{"formula": "MgCaGe", "sg": "F-43m", "xc": "PBEsol", "density [g cm⁻³]": 3.009, "avg. NN distance rNN [Å]": 2.906, "mean nearest-neighbour (NN) distance of magnesium for a coordination number of 4 [Å]": 2.906, "mean nearest-neighbour (NN) distance of calcium for a coordination number of 4 [Å]": 2.906}
{"formula": "rock-salt barium selenide", "sg": "Fm-3m", "case": "-1.5% strain applied along the [110] axis", "expt.": "unstrained BaSe (Fm-3m): density 4.937 g/cm³", "xc": "PBEsol", "density [g cm⁻³]": 5.125, "avg. NN distance rNN [Å]": 3.268, "shortest bond length from Ba to its first coordination sphere [Å]": 3.268, "first-shell Ba bond distance (max.) [Å]": 3.282, "mean transverse normal strain [%]": 0.458}
{"formula": "VZrC2", "sg": "P4/mmm", "xc": "PBEsol", "density [g cm⁻³]": 6.376, "avg. NN distance rNN [Å]": 2.188, "a [Å]": 3.145, "unit-cell parameter c [Å]": 4.377, "mean distance between the vanadium site and the 6 closest atoms [Å]": 2.212}
{"formula": "iridium trifluoride", "sg": "R-3c", "expt.": "a = 4.93, c = 13.83 Å (diffraction)", "xc": "PBEsol", "density [g cm⁻³]": 8.539, "avg. NN distance rNN [Å]": 2.011, "a [Å]": 4.939, "unit-cell parameter c [Å]": 13.77, "mean distance between the iridium site and the 6 closest atoms [Å]": 2.011}